DFT results

Crystal, Symmetry, System, Functional, Result, measured
GeAs, -, sheet, HSE06@PBE, IP 5.57 eV, -
ordered Si0.5Ge0.5 (11-20) surface, R-3m, "4.0 Å film, hydrogen-capped", GGA-PBEsol, theoretical energy gap 1.99 eV, "Si0.5Ge0.5 (alloy, amorphous): optical gap = 1.43 eV (film, hydrogenated a-Si,Ge:H, about 50 at.% Ge, magnetron sputtered, Tauc plot)"
InCr3O4Cl4, Pmm2, "two-dimensional crystal, 2 layers", rVV10, cleavage energy 0.30 J m⁻², -
Mg2Zn (10-10) surface, P-62m, 4.6 Å film, WC, DOS within ~0.2 eV of EF 0.556 states/eV per atom, -
C15 ZrNi2, -, "Co_Ni defect, 1 in 16", PET-OMat-S (machine-learned potential), energy of substitution 0.11 eV, -
Pd3Sb2Se2, C2/m, -, PET-OMAD-S (machine-learned potential), formation energy -0.36 eV/atom, -
Zr4Co2FeNiIn2, Amm2, -, GGA-PBE, volume 17.2 A^3/atom, -
ilmenite-type ZnSnO3, -, -, GGA-PBEsol, cell parameter a 5.302 Å; unit cell dimension c 14.02 Å; density 6.778 g cm⁻³; mean nearest-neighbour distance 2.031 Å; shortest interatomic distance 2.028 Å, "a = 5.284, c = 14.091 Å (powder, X-ray diffraction)"